Computed values

When La2O2S (P-3m1) is measured, a = 4.04, c = 6.89 Å (Ce2O2S type). According to revTPSS, hexagonal La2O2S (space group P-3m1) has a lattice parameter along the a axis of 4.051 Å and a length of lattice vector c of 6.941 Å.
Experiment gives SrB6 (Pm-3m) a = 4.19 Å (cubic hexaboride). According to r2SCAN meta-GGA, cubic strontium boride (SrB$_6$) (space group Pm-3m) has a lattice parameter along the a axis of 4.189 Å.
Experiment gives AlNi2Ta (Fm-3m) a = 5.96 Å. According to PBE0, Heusler AlNi$_2$Ta has a lattice parameter along the a axis of 5.933 Å.
As measured, Y2C (R-3m) has a = 3.625, c = 17.964 Å (diffraction). According to BLYP, yttrium hypocarbide electride (space group R-3m) has a lattice parameter along the a axis of 3.650 Å and a length of lattice vector c of 18.520 Å.
When ZnWO4 (P2/c) is measured, a = 4.689 Å (single crystal, 293 K, single-crystal X-ray diffraction, on the paper's own axes). At the r2SCAN0 level, sanmartinite (zinc tungsten oxide) shows a lattice parameter along the a axis of 4.661 Å, a cell parameter along the b axis of 5.692 Å, a length of lattice vector c of 4.886 Å and an interaxial angle β of 90.59 degrees.
When CdCu2S4Si (Pmn21) is measured, a = 7.6, b = 6.48, c = 6.25 Å (diffraction, on the paper's own axes). According to rVV10, orthorhombic CdCu$_2$S$_4$Si (space group Pmn2$_1$) has a lattice parameter along the a axis of 7.701 Å, a cell parameter along the b axis of 6.521 Å and a length of lattice vector c of 6.321 Å.
Experiment gives W (Im-3m) a = 3.16 Å (bcc, pyrolytic deposit). According to PBE+D3, body-centered cubic wolfram has a lattice parameter along the a axis of 3.159 Å.
As measured, Cu2ZnSnSe4 (I-42m) has a = 5.681, c = 11.34 Å (stannite, 300 K). According to r2SCAN meta-GGA, tetragonal copper zinc tin selenide (Cu$_2$ZnSnSe$_4$) (space group I-42m) has a lattice parameter along the a axis of 5.690 Å and a length of lattice vector c of 11.417 Å.
Experiment gives YAlO3 (Pnma) a = 3.68 Å (perovskite, cubic or pseudocubic cell, on the paper's own axes). According to vdW-DF-cx, YAP (yttrium monoaluminate) has a lattice parameter along the a axis of 5.325 Å, a cell parameter along the b axis of 7.387 Å and a length of lattice vector c of 5.183 Å.
In experiments on Y3Fe5O12 (Ia-3d), a = 12.376 Å. At the RPBE level, YIG (yttrium iron garnet) shows a lattice parameter along the a axis of 12.547 Å.
As measured, AgInSe2 (I-42d) has a = 6.102, c = 11.69 Å (chalcopyrite, 298 K). According to HSE06 hybrid DFT, chalcopyrite AISe (space group I-42d) has a lattice parameter along the a axis of 6.164 Å and a length of lattice vector c of 11.894 Å.
Measurements on AlNTi2 (P63/mmc) find a = 2.99, c = 13.61 Å. According to rVV10, hexagonal AlNTi$_2$ (space group P6$_3$/mmc) has a lattice parameter along the a axis of 3.002 Å and a length of lattice vector c of 13.663 Å.
Experimentally, RuO2 (P42/mnm) has a = 4.497, c = 3.105 Å (diffraction). At the vdW-DF-cx level, rutile-type ruthenia shows a lattice parameter along the a axis of 4.476 Å and a length of lattice vector c of 3.106 Å.
Experimentally, BaHo2O5Zn (Pnma) has a = 12.342, b = 5.712, c = 7.071 Å (powder X-ray Rietveld refinement, on the paper's own axes). According to DFT (PBEsol), orthorhombic BaHo$_2$O$_5$Zn (space group Pnma) has a lattice parameter along the a axis of 12.196 Å, a cell parameter along the b axis of 5.648 Å and a length of lattice vector c of 6.991 Å.
According to HSE06 hybrid DFT, Na7Co2O6 (space group C2/c) has a lattice parameter along the a axis of 14.524 Å, a cell parameter along the b axis of 5.779 Å, a length of lattice vector c of 10.600 Å and an interaxial angle β of 104.98 degrees.
Experimentally, Tl2TeBr6 (P4/mnc) has a = 7.468, c = 10.682 Å (diffraction). At the RPBE level, Tl2TeBr6 (space group P4/mnc) (remark: it relaxed far from the starting structure) shows a lattice parameter along the a axis of 8.248 Å and a length of lattice vector c of 11.547 Å.